Simulation summary

According to r²SCAN, Au2HPSe4 (space group P1) has a V/N of 25.6 Å^3/atom. According to PET-OMat-S (machine-learned potential), the Pd-Sn compound Pd2Sn (space group P6_3/mmc) has a V/N of 17.2 Å^3/atom. At the GGA-PBEsol level, ordered Sb2S0.5Se2.5 (space group C2/m) (biaxially strained by -3.6% in the (001) plane) shows a V/N of 26.6 Å^3/atom. According to GGA-PBEsol, the Zr-Pt-In compound ZrPt2In (space group Pm-3m) has a V/N of 18.1 Å^3/atom. Experiment gives Ta (P-421m) a volume of 18.44 Å³/atom (295 K, diffraction). At the r²SCAN level, Ta (space group Fd-3m) shows a V/N of 18.6 Å^3/atom. According to r2SCAN+D3(BJ), InGa2TeSe2 (space group P3m1) (biaxially strained by -1% in the (0001) plane) has a V/N of 27.7 Å^3/atom. According to MACE-MPA-0 (machine-learned potential), titanium nickel arsenide (TiNi6As) (space group P4/mmm) has a V/N of 11.7 Å^3/atom. According to PET-OMat-S (machine-learned potential), La2PdPtGa2N2 (space group P2_1/m) has a V/N of 17.9 Å^3/atom.